First-principles data

Task: estimate the PET-OMAD-S (machine-learned potential) result for SnHgCu₂STe₃ (space group Cm, monoclinic).
Answer: volume per atom 27.2 Å³/atom

Task: estimate the r²SCAN result for Al₄GaAsSb₄ (space group Cm, monoclinic).
Answer: volume per atom 28.0 Å³/atom

Q: What does BLYP give for ZrTi2N3 (space group I4/mmm) (-2.25% uniaxial strain along [110])?
A: The volume per atom is 10.9 Å³/atom.

Task: estimate the LDA result for WLi₈Se₃O₁₆ (space group P2, monoclinic).
Answer: volume per atom 9.7 Å³/atom

Q: What does PET-OMat-S+D3(BJ) (machine-learned potential) give for Al₃InAs₄ (space group Fmm2, orthorhombic)?
A: The volume per atom is 24.0 Å³/atom.

Task: estimate the PBEsol result for PdSr₂H₄ (space group I4/mmm, tetragonal).
Answer: volume per atom 14.3 Å³/atom

Q: What does HSE06 give for Ag (space group Im-3m) (at 2.5 GPa)?
A: The volume per atom is 17.5 Å³/atom.
When Ag (Fm-3m) at ambient pressure is measured, the volume is 17.06 Å³/atom (diffraction).

Task: estimate the PET-OMat-S (machine-learned potential) result for SnAlFe₆C₂ (space group I4/mmm, tetragonal).
Answer: volume per atom 10.8 Å³/atom